DFT results

GaN (wurtzite), Sr content 25% and Zr content 25% of cation sites, fully relaxed Ga24Sr12Zr12N48 supercell, one special quasi-random structure by DFT (LDA) (remark: not checked against measurements) => unit-cell edge length a 3.466 Å, c-axis lattice constant 5.316 Å
AlN in the flat-layer P6_3/mmc-type hexagonal structure (planarity imposed), cation sites 6.25% occupied by Zr and 2.08% vacant for charge neutrality, fully relaxed Al44Zr3N48 supercell, one special quasi-random structure by DFT (LDA) (remark: not checked against measurements) => unit-cell edge length a 3.311 Å, c-axis lattice constant 4.143 Å
wz-AlN with Hf and compensating vacancies on 6.25% and 2.08% of the cation lattice sites, respectively, (0001) epitaxial film, +3% biaxial strain, alloy modeled by one Al44Hf3N48 SQS by DFT-r2SCAN (remark: not checked against measurements) => unit-cell edge length a 3.236 Å, c-axis lattice constant 4.893 Å
polar orthorhombic (Pca21) HfO2, (011) film, εxx = εyy = +2% by r2SCAN+rVV10 (remark: not checked against measurements) => unit-cell edge length a 5.336 Å, unit-cell dimension along the b axis 5.024 Å, c-axis lattice constant 5.063 Å
w-GaN with Be at 18.8% of the metal sites and charge-balancing vacancies at 6.25% of the N sites, fully relaxed Ga39Be9N45 supercell, one special quasi-random structure by DFT-HSE06 (remark: not checked against measurements) => unit-cell edge length a 3.147 Å, c-axis lattice constant 5.101 Å
AlNi (Pm-3m), with an isotropic external pressure maintained at 8 GPa by DFT-r2SCAN => lattice parameter along the a axis 2.821 Å [observed: AlNi (B2, Pm-3m) at ambient pressure: a = 2.887 Å]
AlN (wurtzite), Mg content 8.33% and Ta content 4.17% of cation sites, fully relaxed Al42Mg4Ta2N48 supercell, one special quasi-random structure by r2SCAN+rVV10 (remark: not checked against measurements) => unit-cell edge length a 3.141 Å, c-axis lattice constant 4.999 Å
Zn/Si co-doped rocksalt Al0.75Sc0.25N with 8.33% Zn and 8.33% Si on the cation sites, fully relaxed Al28Sc12Si4Zn4N48 supercell, one special quasi-random structure by DFT-r2SCAN (remark: not checked against measurements) => unit-cell edge length a 4.186 Å
polar o-phase HfO2 with Ce replacing 12.5% of the cations plane by plane, in adjacent cation planes normal to its a axis, Hf28Ce4O64 supercell, zero stress by DFT-r2SCAN => unit-cell edge length a 5.293 Å, unit-cell dimension along the b axis 5.086 Å, c-axis lattice constant 5.110 Å
zb-AlN:Y with Y on 4.17% of cation sites, fully relaxed Al46Y2N48 supercell, one special quasi-random structure by DFT-r2SCAN (remark: not checked against measurements) => unit-cell edge length a 4.407 Å
rutile TiO2 with 1 Si for Ti in 8 formula units, stress-free, space group C2/m, the ideal rutile cell's axes a ≤ b by DFT-PBEsol (remark: not checked against measurements) => unit-cell edge length a 4.551 Å, length of lattice vector b 4.551 Å, c lattice parameter 2.913 Å, formula-unit volume 30.16 Å3, maximum lattice angle deviation from 90° 0.3 deg
sphalerite-structure GaN:(Ca,Ti) with 12.5 at.% Ca and 12.5 at.% Ti relative to all cations, fully relaxed Ga36Ca6Ti6N48 supercell, one special quasi-random structure by DFT-r2SCAN (remark: not checked against measurements) => unit-cell edge length a 4.602 Å
Al/F co-substituted rutile TiO2 (1 Ti-site Al and 1 O-site F per 8 f.u.), pseudomorphic (110) film on SnO2, lowest-energy arrangement identified, space group P1, parent rutile axes, a ≤ b by DFT (LDA) (remark: not checked against measurements) => unit-cell edge length a 4.530 Å, length of lattice vector b 4.553 Å, c lattice parameter 3.192 Å, formula-unit volume 32.83 Å3, maximum lattice angle deviation from 90° 3.9 deg
Gd-doped layered hexagonal Al0.67Sc0.33N (8.33% of cation sites, layers held flat), fully relaxed Al28Sc16Gd4N48 supercell, one special quasi-random structure by r2SCAN+rVV10 (remark: not checked against measurements) => unit-cell edge length a 3.490 Å, c-axis lattice constant 4.396 Å
TlHg3 (Pm-3m) by DFT-r2SCAN => lattice parameter along the a axis 4.784 Å [observed: a = 4.624 Å (diffraction)]
vacancy-compensated Pb-doped Pca2₁ ZrO2, Pb on 9.38% of cation sites and vacancies on 4.69% of O sites, fully relaxed Zr29Pb3O61 supercell, one special quasi-random structure by DFT-r2SCAN (remark: not checked against measurements) => unit-cell edge length a 5.338 Å, unit-cell dimension along the b axis 5.070 Å, c-axis lattice constant 5.164 Å